Simulation summary

sX-LDA gives monoclinic Br3 Cl1 Cs1 In1 Rb2 in Pm a theoretical lowest direct band-gap energy E_dir of 3.725 eV.
HSE predicts that monoclinic Ga1 I4 In2 Na1 in P2/m (+1.5% strain applied along the [001] axis) has a theoretical lowest direct band-gap energy E_dir of 1.909 eV.
Measurements on ZnTe (P63mc) find a band gap of 2.3 eV (nanostructure, micro-photoluminescence of single nanowires at room temperature). evGW0@r²SCAN predicts that wurtzite ZnTe in P63mc ((0001) biaxial strain, ε = -1.2%) has a theoretical lowest direct band-gap energy E_dir of 2.625 eV.
RS-DDH gives monoclinic La1 O8 Sc1 Ta2 in C2 a theoretical lowest direct band-gap energy E_dir of 5.911 eV.
WC predicts that monoclinic C3 Ge2 in C2/m has a theoretical lowest direct band-gap energy E_dir of 0.667 eV.
GGA-PBEsol predicts that monoclinic Br1 Cl1 I1 La1 in Pm (+3.38% [100]/[010] shear strain) has a theoretical lowest direct band-gap energy E_dir of 2.619 eV.
optB88-vdW predicts that rhombohedral In1 La1 S2 in R-3m has a theoretical lowest direct band-gap energy E_dir of 1.965 eV.
Experiment gives CeO2 (Fm-3m) a smallest direct gap of 3.37 eV (fluorite, powder, diffuse reflectance). HSEsol gives ceria (CeO2) a theoretical lowest direct band-gap energy E_dir of 3.728 eV.